Simulation summary

PBEsol predicts that MnGa$_{4}$CuSe$_{8}$ (space group R3m) ((0001)-plane biaxial strain: +1.5%) has an atomic volume of 21.4 Å³ per atom. PBEsol gives NbV4Rh5 (space group P4/mmm) (+2.4% uniaxial strain along [100]) an atomic volume of 13.8 Å³ per atom. rev-vdW-DF2 predicts that SeO2 (space group P212121) has an atomic volume of 14.5 Å³ per atom. Measurements on SeO2 (P42/mbc) find a volume of 14.65 Å³/atom (173 K, diffraction). PET-MAD-S 1.6 (machine-learned potential) gives Ga$_{4}$PAsBiSb (space group Pm) an atomic volume of 25.9 Å³ per atom. MACE-MPA-0 (machine-learned potential) gives beta-Cr$_{2}$N an atomic volume of 9.3 Å³ per atom. In the lab, it shows a volume of 9.97 Å³/atom (diffraction). r2SCAN+rVV10 predicts that NiCu$_{5}$Cr$_{2}$ (space group I4/mmm) has an atomic volume of 12.1 Å³ per atom. AM05 gives chalcopyrite AlAgSe$_{2}$ ((001)-plane biaxial strain: -1%) an atomic volume of 24.1 Å³ per atom. As measured, unstrained AlAgSe2 (I-42d) has a volume of 23.83 Å³/atom (diffraction). PBEsol predicts that VCr$_{4}$N$_{3}$ (space group P6$_{3}$/mmc) has an atomic volume of 9.6 Å³ per atom. PBEsol predicts that Ge$_{2}$Bi$_{2}$Te$_{5}$ (space group Cm) ((100)-plane biaxial strain: +1.6%) has an atomic volume of 32.1 Å³ per atom. MACE-MPA-0 (machine-learned potential) gives Ag$_{3}$NiCo$_{3}$Ru (space group P1) (P1-type order, 43% pairs of dissimilar atoms) an atomic volume of 14.0 Å³ per atom. PBEsol gives Cr2NiAu (space group P4/mmm) an atomic volume of 12.8 Å³ per atom. rVV10 predicts that C6H6In2F2O4 (space group P-1) (at 0.5 GPa) has an atomic volume of 10.7 Å³ per atom. PBEsol+D3(BJ) predicts that Cu$_{2}$AsCl (space group P3m1) (P = 1.5 GPa) has an atomic volume of 15.4 Å³ per atom. PBEsol gives SnSc$_{6}$GeS$_{4}$ (space group C2/m) an atomic volume of 18.6 Å³ per atom. EAM (force field) gives Ni$_{3}$Fe$_{2}$Co$_{2}$ (space group Cm) an atomic volume of 11.2 Å³ per atom. r²SCAN gives In$_{2}$AuMg$_{3}$ (space group P4/mmm) an atomic volume of 20.9 Å³ per atom. SevenNet-l3i5 (machine-learned potential) predicts that IrGe4 (space group P3121) has an atomic volume of 18.1 Å³ per atom. SevenNet-0 (machine-learned potential) predicts that Ru$_{2}$Bi$_{3}$ScO$_{9}$ (space group C2/m) (P = 20 GPa) has an atomic volume of 11.7 Å³ per atom. r²SCAN gives Sn$_{2}$Mn$_{2}$Lu (space group I4/mmm) (remark: not the ground state; doubtful) an atomic volume of 22.0 Å³ per atom. LDA gives TiNi (space group R-3m) (remark: doubtful: it relaxed to a cell whose proportions differ from the given one's by over 8%) an atomic volume of 12.8 Å³ per atom. In the lab, TiNi (P21/m) shows a volume of 13.64 Å³/atom (diffraction). PET-OMat-S+D3(BJ) (machine-learned potential) gives Tl$_{4}$CuAg$_{3}$Te$_{8}$ (space group P$\bar{4}$) an atomic volume of 33.7 Å³ per atom. PBEsol predicts that Sc3GaN2 (space group P63/mmc) has an atomic volume of 14.0 Å³ per atom. PBEsol gives PtRuSr$_{8}$O$_{12}$ (space group R$\bar{3}$) an atomic volume of 14.6 Å³ per atom. r2SCAN-L predicts that PdNi2Cu2In (space group P3m1) has an atomic volume of 13.4 Å³ per atom.